Simulation summary

Within G0W0+BSE, PbN3Cl (No. 11) is found to have a binding energy E_bind of the lowest momentum-direct exciton of 0.748 eV, an optical gap (lowest bright exciton) of 3.845 eV, a strong-absorption edge at α = 10 × 10⁴ cm⁻¹ of 3.695 eV, a R(589 nm) of 16.40 % and a refractive index at 589 nm of 2.361. Within DFT-HSE06, Cd3Al2O6 (No. 160) is found to have a theoretical lowest direct bandgap of 1.240 eV. Mg2Zn4Se5Te (No. 8) (under biaxial strain of +1% in the (100) plane) was studied in DFT-HSE06, where its d_max from Mg to its first coordination shell equals 2.740 Å and its strain perpendicular to the (100) plane equals -0.671 %. Within MGGAC, Hf3Zr3GaBi2 (No. 189) (biaxially strained by +4.5% in the (11-20) plane, cell otherwise fixed) is found to have a DOS within ~0.2 eV of E_F of 0.276 states/eV per atom. Within DFT-r2SCAN, Be3Cd3SeTe5 (No. 156) (with the lattice vectors of Be3Zn3SeTe5) is found to have a theoretical lowest direct bandgap of 1.373 eV. MgMnO3 (Cmcm) was studied in PBEsol+U (remark: not the ground state), where its magnetic moment per atom equals 0.6 μB per atom. Within r2SCAN+D3(BJ), oxygen (O) (No. 92) (at p = 4 GPa) is found to have a maximum spin magnetic moment on a single atom of 0.836 μB. Within DFT-HSE06, Mo4Al (I4/m) is found to have a formation enthalpy of -0.1 eV/atom. Pd2AgAuZn (Cmcm) was studied in HSE12s, where its atomic volume equals 16 Å^3/atom. Sc2RuAu (No. 123) was studied in PBEsol+DMFT, where its theoretical bandgap equals 0.0 eV. Within r2SCAN+rVV10, C10H14MgN4O8 (No. 2) is found to have an atomic volume of 9 Å^3/atom. As measured, C10H14MgN4O8 (P-1) has a volume of 9.69 Å³/atom (293 K, diffraction). Ta3Ir2PdGaAlIn (No. 6) (uniaxial strain ε = -0.75% along [001]) was studied in PET-OMat-S (machine-learned potential), where its atomic volume equals 16 Å^3/atom. ZrS2I2 (P-1) was studied in r2SCAN+D3(BJ), where its theoretical lowest direct bandgap equals 1.517 eV. Within vdW-DF3-opt1, RbRhS2 (R3m) (on the lattice of CsRhS2) is found to have a theoretical bandgap of 0.9 eV. Within DFT-r2SCAN, Sc2MnTeO8 (Cmmm) (spins ferromagnetic) is found to have an atomic volume of 11 Å^3/atom. Within optB88-vdW, Mg2MoO5 (No. 63) (at p = 15 GPa) is found to have a theoretical lowest direct bandgap of 2.083 eV. BaMgAg2As2O8 (P-3) was studied in SevenNet-0 (machine-learned potential), where its bulk elastic modulus equals 72 GPa. ZrCoSn (No. 189) was studied in OFR2 (remark: doubtful: it includes the strain energy of another functional's geometry), where its formation enthalpy equals -0.5 eV/atom. Cs2NaLi2Br5 (No. 1) was studied in DFT-PBEsol, where its directional harmonic mean hole mass ⟨1/m_h*⟩⁻¹ equals 1.774 m_0. Within OFR2, Fe6TlSn (P4/mmm) is found to have a magnetic moment per atom of 1.7 μB per atom. PtPdGe2 (No. 31) (biaxially strained by +1.5% in the (001) plane, cell otherwise fixed) was studied in DFT-r2SCAN, where its DOS within ~0.2 eV of E_F equals 0.255 states/eV per atom, its energy relative to the unstrained structure equals 7.262 meV atom⁻¹ and its average of the two in-plane principal stresses (tension taken as positive) equals 4.586 GPa. C3H5NS2 (P-1) (at 6 GPa) was studied in HSE06+D3, where its d_max from S to its first coordination shell equals 1.790 Å and its ΔV/V equals -22.56 %. MgCdSi2As4 (No. 82) was studied in DFT-PBEsol, where its elastic constant C13 equals 53.55 GPa, its elastic constant C33 equals 78.57 GPa, its elastic constant C44 equals 41.34 GPa, its VRH Poisson's ratio equals 0.303, its aggregate compressional wave velocity V_P equals 4.907 km/s and its polycrystalline transverse sound velocity equals 2.610 km/s. Within HSE06+D3, C4Br2F6Te (No. 15) (at p = 1.5 GPa) is found to have a theoretical lowest direct bandgap of 3.511 eV. Within CAM-B3LYP, Mo15Sn2Se19 (No. 167) (biaxially strained by -3% in the (0001) plane, cell otherwise fixed) is found to have a theoretical lowest direct bandgap of 2.393 eV, an energy relative to the unstrained structure of 14.17 meV atom⁻¹ and an average of the two in-plane principal stresses (tension taken as positive) of -3.571 GPa. Nb4W2Mo3 (P-3m1) was studied in PET-OMat-S (machine-learned potential), where its atomic volume equals 17 Å^3/atom. Within DFT-PBEsol, PtP (R-3m) (-3% biaxial strain in the (0001) plane) is found to have a DOS within ~0.2 eV of E_F of 0.582 states/eV per atom, an average v_F of 5.457 10⁵ m/s, an energy relative to the unstrained structure of 17.22 meV atom⁻¹ and an average of the two in-plane principal stresses (tension taken as positive) of -4.467 GPa. K2TaCl6 (Fm-3m) (+1% biaxial strain in the (110) plane) was studied in SevenNet-l3i5 (machine-learned potential), where its energy relative to the unstrained structure equals 0.334 meV atom⁻¹ and its average of the two in-plane principal stresses (tension taken as positive) equals 0.181 GPa. MgCuS2 (No. 156) was studied in SCAN+rVV10, where its formation enthalpy equals -0.9 eV/atom. KUCuS3 (Cmcm) (+1% uniaxial strain along [001]) was studied in DFT-HSE06, where its maximum spin magnetic moment on a single atom equals 1.876 μB. Pb2Cd2S3Te (No. 99) was studied in DFT-r2SCAN, where its formation enthalpy equals -0.5 eV/atom. Within PET-OMat-S (machine-learned potential), MnSO4 (Cmcm) (-2.4% biaxial strain in the (001) plane) (remark: without LO-TO splitting) is found to have a highest phonon wavenumber at q = 0 (without LO–TO splitting) of 1176 cm⁻¹.